{"formula": "As4Cu6S9", "sg": "P21", "case": "temperature: 300", "xc": "r2SCAN+rVV10", "lattice thermal conductivity along c at 300 K by the Boltzmann equation in r2SCAN [W/(m K)]": 2.85}
{"formula": "Tl2AlHf(AsO4)3", "sg": "P213", "case": "temperature: 300", "xc": "DFT-r2SCAN", "lattice thermal conductivity along c at 300 K by the Boltzmann equation in r2SCAN [W/(m K)]": 0.97}
{"formula": "orthorhombic ZnGeN2", "sg": "Pna21", "case": "temperature: 300, grain: 20", "xc": "DFT-r2SCAN", "lattice thermal conductivity along c at 300 K by the Boltzmann equation in r2SCAN [W/(m K)]": 67.83}
{"formula": "lithium borocarbide", "sg": "P63/mmc", "case": "temperature: 300", "xc": "r2SCAN+rVV10", "lattice thermal conductivity along c at 300 K by the Boltzmann equation in r2SCAN [W/(m K)]": 27.84}
{"formula": "GaGeP", "sg": "P3m1", "case": "temperature: 300", "xc": "DFT-r2SCAN", "lattice thermal conductivity along c at 300 K by the Boltzmann equation in r2SCAN [W/(m K)]": 37.55, "rise in the lattice thermal conductivity in r2SCAN at 300 K with one isotope of each element [%]": 10.8}
{"formula": "2H-copper scandium oxide", "sg": "P63/mmc", "case": "temperature: 300", "xc": "DFT-r2SCAN", "lattice thermal conductivity along c at 300 K by the Boltzmann equation in r2SCAN [W/(m K)]": 29.79}
{"formula": "CdI2Sb2", "sg": "R-3m", "case": "temperature: 300", "xc": "r2SCAN+D4", "lattice thermal conductivity along c at 300 K by the Boltzmann equation in r2SCAN [W/(m K)]": 0.14}
{"formula": "AlCoO3", "sg": "R3c", "case": "temperature: 300, grain: 20", "xc": "DFT-r2SCAN", "lattice thermal conductivity along c at 300 K by the Boltzmann equation in r2SCAN [W/(m K)]": 68.44}
{"formula": "CuLiRh2Sn2Zr2", "sg": "R3m", "case": "temperature: 300", "xc": "r2SCAN+rVV10", "lattice thermal conductivity along c at 300 K by the Boltzmann equation in r2SCAN [W/(m K)]": 1.91}
{"formula": "GaLiO4Zn2", "sg": "I-42m", "case": "temperature: 300, grain: 20", "xc": "DFT-r2SCAN", "lattice thermal conductivity along c at 300 K by the Boltzmann equation in r2SCAN [W/(m K)]": 28.56}
{"formula": "PbPt2S3", "sg": "P41212", "case": "temperature: 300", "xc": "DFT-r2SCAN", "lattice thermal conductivity along c at 300 K by the Boltzmann equation in r2SCAN [W/(m K)]": 1.79}
{"formula": "β-Y2Si2O7", "sg": "C2/m", "case": "temperature: 300", "experiment": "thermal conductivity 5.4 W/(m K) (295 K)", "xc": "DFT-r2SCAN", "lattice thermal conductivity along c at 300 K by the Boltzmann equation in r2SCAN [W/(m K)]": 7.73, "ratio of the lattice thermal conductivity to the linear expansion at 300 K in r2SCAN [MW/m]": 4.83}
{"formula": "Ag2SiTe3", "sg": "Cmc21", "case": "temperature: 300", "xc": "r2SCAN+rVV10", "lattice thermal conductivity along c at 300 K by the Boltzmann equation in r2SCAN [W/(m K)]": 0.59}
{"formula": "Al4C7Si4", "sg": "R-3m", "case": "temperature: 300", "xc": "DFT-r2SCAN", "lattice thermal conductivity along c at 300 K by the Boltzmann equation in r2SCAN [W/(m K)]": 45.03}
{"formula": "MgZnS2", "sg": "P-4m2", "case": "temperature: 300, grain: 20", "xc": "DFT-r2SCAN", "lattice thermal conductivity along c at 300 K by the Boltzmann equation in r2SCAN [W/(m K)]": 15.05}
{"formula": "LaSe2Tl", "sg": "Fd-3m", "case": "temperature: 300", "xc": "r2SCAN+rVV10", "lattice thermal conductivity along c at 300 K by the Boltzmann equation in r2SCAN [W/(m K)]": 1.16}
{"formula": "argutite (germanium oxide)", "case": "temperature: 300, grain: 20", "experiment": "GeO2 (P42/mnm): thermal conductivity 52.9 W/(m K) (film, 1100 nm, along c, 300 K, time-domain thermoreflectance)", "xc": "DFT-r2SCAN", "lattice thermal conductivity along c at 300 K by the Boltzmann equation in r2SCAN [W/(m K)]": 62.22}
{"formula": "Be4Te5Zn", "sg": "I-4", "case": "temperature: 300, grain: 20", "xc": "DFT-r2SCAN", "lattice thermal conductivity along c at 300 K by the Boltzmann equation in r2SCAN [W/(m K)]": 22.32}
{"formula": "Be4Se3Te", "sg": "P-43m", "case": "temperature: 300", "xc": "DFT-r2SCAN", "lattice thermal conductivity along c at 300 K by the Boltzmann equation in r2SCAN [W/(m K)]": 46.94}
{"formula": "Pb6Rb4Sb10Zn7", "sg": "R3c", "case": "temperature: 300", "xc": "DFT-r2SCAN", "lattice thermal conductivity along c at 300 K by the Boltzmann equation in r2SCAN [W/(m K)]": 0.57}
{"formula": "AsPSrTh", "sg": "R3m", "case": "temperature: 300, grain: 50", "xc": "r2SCAN+rVV10", "lattice thermal conductivity along c at 300 K by the Boltzmann equation in r2SCAN [W/(m K)]": 5.53, "share of the lattice thermal conductivity in r2SCAN with dispersion forces at 300 K that is left in grains of 50 nm [%]": 50}
{"formula": "TlInS2-III", "sg": "P63/mmc", "case": "temperature: 300", "xc": "DFT-r2SCAN", "lattice thermal conductivity along c at 300 K by the Boltzmann equation in r2SCAN [W/(m K)]": 0.93}
{"formula": "titania", "sg": "C2/m", "case": "temperature: 300", "experiment": "TiO2 (rutile, P42/mnm): thermal conductivity 9.67 W/(m K) (along c, 298 K)", "xc": "DFT-r2SCAN", "lattice thermal conductivity along c at 300 K by the Boltzmann equation in r2SCAN [W/(m K)]": 4.23}
{"formula": "Ba2F34Mg11Sb2Tl2", "sg": "P-1", "case": "temperature: 300", "xc": "DFT-r2SCAN", "lattice thermal conductivity along c at 300 K by the Boltzmann equation in r2SCAN [W/(m K)]": 1.34}